Simulation summary

Task: estimate the MACE-MPA-0+D3(BJ) (machine-learned potential) result for GaLuIn2O6 in #146.
Answer: cell volume per atom 12 Å3/atom

When bulk PbTe (rock salt, Fm-3m) is measured, the band gap is 0.19 eV (4 K, earlier experiment).
Task: estimate the HSEsol result for a (001) slab of rock-salt PbTe in #225 (film thickness 6.4 Å).
Answer: calculated band gap E_g 1.6 eV

Task: estimate the DFT-LDA result for ordered In0.5Ga0.5P0.5As0.5 in #31.
Answer: cell volume per atom 23 Å3/atom

Q: What does r²SCAN give for a neutral vacant N site in ZrNbCN in #123 (cell size N_atoms = 32)?
A: The electronic density of states near the Fermi level (within about 0.4 eV) is 0.367 states/eV per atom.

Q: What does DFT-LDA give for the (11-20) surface of In2AlSb3 in P3m1 (9.0 Å film)?
A: The mean nearest-neighbour distance is 2.703 Å, the slab thickness d between the centres of the outermost atoms is 7.514 Å and the shortest interatomic distance is 2.624 Å.

Q: What does DFT-LDA give for a neutral As antisite on the Zn site in NaZnAs in #129 (24-atom supercell at +2.25% (001) epitaxial strain) (remark: doubtful)?
A: The total spin moment per cell is 0.378 Bohr magnetons and the highest spin magnetic moment among all atomic sites is 0.055 Bohr magnetons.

Task: estimate the r²SCAN result for a Sr-for-La substitution in hexagonal La2O3 (1 in every 12 substituted).
Answer: ΔE_sub 4.1 eV

Task: estimate the GGA-PBEsol result for a Te-for-I substitution in a sheet of NbS2I2 (with 8.33% tellurium).
Answer: electron affinity χ 5.0 eV

Q: What does PBE+D3(BJ) give for a sheet of InTeI in P21/c (1 layer)?
A: The directional harmonic mean hole mass ⟨1/m_h*⟩⁻¹ is 0.790 m_0.

Task: estimate the GGA-PBE result for an As-for-Se substitution in ferroselite (FeSe2) (1 in every 16 substituted) (remark: doubtful: the moment doesn't fit the electron count, so bands are partly filled on this k-mesh).
Answer: total spin moment per cell 0.834 Bohr magnetons and highest spin magnetic moment among all atomic sites 0.340 Bohr magnetons

Q: What does GGA-PBE give for a (100) slab of ordered Zr0.5Ti0.5O2 in #51 (film thickness 7.8 Å)?
A: The valence band maximum below the vacuum level is 6.8 eV.

Q: What does GGA-PBEsol give for the (100) surface of Ni2InSb in Pmn21 (7.7 Å film)?
A: The mean nearest-neighbour distance is 2.525 Å, the slab thickness d between the centres of the outermost atoms is 6.108 Å and the shortest interatomic distance is 2.514 Å.

Q: What does WC give for a (010) slab of TiAl2 (thickness ≈ 12 Å, Ir substituted for the outermost Al)?
A: The electronic density of states near the Fermi level (within about 0.2 eV) is 0.773 states/eV per atom.

Task: estimate the rigid-ion Morse (force field) result for Ti2GeO6 in #5 (remark: doubtful).
Answer: K_0 97 GPa

Q: What does DFT-LDA give for a (11-20) slab of Ge3SSeTe in #156 (film thickness 6.0 Å) (remark: doubtful: the cells may differ in a second way, such as a distortion that only some of them made, so their differences needn't come from the stated change)?
A: The calculated minimum vertical band gap is 0.572 eV.

Q: What does GGA-PBEsol give for a (010) slab of TiVSi4 in #38 (film thickness 3.5 Å)?
A: The surface energy is 2.3 J m-2.

Q: What does PET-OMat-S (machine-learned potential) give for a Nb-for-Ta substitution in TaSi2 in #151 (1 in every 9 substituted)?
A: The ΔE_sub is -0.2 eV.

Task: estimate the GGA-PBE result for N substituting for O in TeO2 in P43212 (1 in 16).
Answer: total spin moment per cell 1 Bohr magnetons and highest spin magnetic moment among all atomic sites 0.353 Bohr magnetons

Q: What does MEAM (force field) give for FeCoNi in #107?
A: The cell volume per atom is 11 Å3/atom.

Task: estimate the WC result for a (11-20) slab of In2NP in #156 (film thickness 5.8 Å).
Answer: calculated minimum vertical band gap 0.741 eV

Q: What does MACE-MPA-0 (machine-learned potential) give for Se substituting for P (site 1 of 4) in Cu4SnP10 in R3m (1 in 20)?
A: The ΔE_sub is 0.4 eV.

Task: estimate the r2SCAN+SOC result for a (100) slab of MnP-type IrSi in #62 (film thickness 13.9 Å).
Answer: electronic density of states near the Fermi level (within about 0.2 eV) 0.564 states/eV per atom

In experiments on HfNiSn (F-43m), a = 6.08 Å (half-Heusler, synchrotron powder XRD).
Q: What does r²SCAN give for half-Heusler HfNiSn in F-43m?
A: The a is 6.069 Å.

Task: estimate the GGA-PBEsol result for ordered Mg0.25Hg0.25Zn0.5S in #6.
Answer: cell volume per atom 21 Å3/atom